Task: estimate the r2SCAN result for the (112) surface of CaPtIn5 (space group P4/mmm).
Answer: r2SCAN E_ads(H₂, molecular) -0.11 eV

Task: estimate the r2SCAN result for CaMgTi2O6 (space group R3).
Answer: volume per atom 11.1 Å³ per atom

Q: What does PBEsol give for the (11-20) surface of BaPd3Cu2 (space group P6/mmm)?
A: The work function Φ is 3.84 eV.

Q: What does r2SCAN give for Pd6SnSb (space group P4/mmm)?
A: The magnetization M is 0.00 μB/atom.

As measured, K2CuTaSe4 (Fddd) has a volume of 28.92 Å³/atom (293 K, diffraction).
Q: What does r2SCAN give for K₂CuTaSe₄ (space group Fddd, #70)?
A: The volume per atom is 29.5 Å³ per atom.

Q: What does r2SCAN+rVV10 give for Cs₂Ga₂As₂O (space group C2/m, #12)?
A: The ρ is 5.22 g/cm3, the energy relative to competing phases is 5 meV per atom and the crystal binding energy relative to isolated atoms is 3.39 eV/atom.

Measurements on Sm2S3 (Pnma) find a density of 5.69 g/cm³ (α, pycnometry).
Task: estimate the HSE06+D3 result for Sm₂S₃ (samarium sesquisulfide) (space group Pnma, #62).
Answer: ρ 6.06 g/cm3 and energy relative to competing phases -80 meV per atom

Q: What does PBE0 give for Ti₂Si₂O₇ (space group C2/m, #12)?
A: The volume per atom is 11.0 Å³ per atom.

Q: What does r2SCAN give for a (202̄1) slab of BaFe₂Al₉ (space group P6/mmm, #191)?
A: The surface energy γ is 1.28 J/m².

Task: estimate the r2SCAN result for an O interstitial defect in Zr₅N₆ (space group C2/m, #12).
Answer: O–host binding energy for a single guest atom 1.17 eV, ΔV_rel(O_i) 13.0 Å^3 and change in total cell magnetisation on addition of one oxygen atom 0.00 Bohr magnetons

In experiments on CsSm2CuSe4 (Cmcm), the volume is 27.88 Å³/atom (diffraction).
Task: estimate the r2SCAN result for CsSm₂CuSe₄ (space group Cmcm, #63).
Answer: volume per atom 28.4 Å³ per atom

Q: What does r2SCAN give for Cu₁₆InAl₁₅Se₂₄S₈ (space group P1, #1) (gap: own, wavelength: 589, thickness: 500)?
A: The calculated offset of the absorption edge above Eg is 0.13 eV, the calculated Kane energy at the minimum direct band gap is 1.40 eV, the n(589 nm) is 2.56 and the birefringence (λ = 589 nm) is 0.039.

Q: What does r2SCAN, against HSE06's band edges give for an Ag interstitial defect in LuGG garnet?
A: The donor transition level below the conduction band minimum is 0.72 eV, the EA − EV is 4.49 eV and the deepest defect transition level, from the nearer of the VBM and CBM is 1.32 eV.

Q: What does r2SCAN give for interstitial C in SiO2 (space group C2/m)?
A: The C–host binding energy for a single guest atom is -7.09 eV, the ΔV_rel(C_i) is -12.4 Å^3 and the change in total cell magnetisation on addition of one carbon atom is 2 Bohr magnetons.

Task: estimate the r2SCAN+rVV10 result for La₇TeBr₁₂ (space group R3̄, #148).
Answer: volume per atom 35.0 Å³ per atom

Q: What does r2SCAN give for Zr₃ZnGa₃ (space group Cmcm, #63)?
A: The K0 is 120 GPa.

Q: What does r2SCAN give for a (0 0 1) slab of Hf₃SnO₈ (space group P2, #3) (against: InP)?
A: The VBM depth below vacuum (semi-local functional) is 7.57 eV and the electron affinity (semilocal DFT) is 3.16 eV.

Q: What does r2SCAN give for LuAg₂Cd (space group Fm3̄m, #225)?
A: The K0 is 88 GPa.

Measurements on Mg2TiO4 (P4122) find a density of 3.52 g/cm³ (tetragonal).
Task: estimate the r2SCANh result for Mg₂TiO₄ (dimagnesium titanate) (space group P4₁22, #91).
Answer: calculated direct gap Eg^dir 4.94 eV, ρ 3.58 g/cm3 and energy relative to competing phases 5 meV per atom

Task: estimate the r2SCAN+rVV10 result for ZnGaPS (space group Pmm2, #25).
Answer: ρ 4.14 g/cm3, energy relative to competing phases 87 meV per atom and crystal binding energy relative to isolated atoms 3.49 eV/atom

Q: What does r2SCAN+rVV10 give for Ga₂S₃ (digallium trisulfide) (space group P3̄m1, #164)?
A: The shear modulus μ is 23 GPa and the Young's modulus E is 58 GPa.

Q: What does r2SCAN give for Ba2ThS6 (space group P42/nmc)?
A: The magnetization M is 0.00 μB/atom.

Task: estimate the r2SCAN+rVV10 result for a (2 1 0) slab of HfMnAs (space group Pnma, #62).
Answer: work function Φ 4.09 eV

Task: estimate the RPBE result for a (3 1 0) slab of TlSe-type In₀.₅Ga₀.₅Te (space group I4/mcm, #140).
Answer: surface energy γ 0.06 J/m²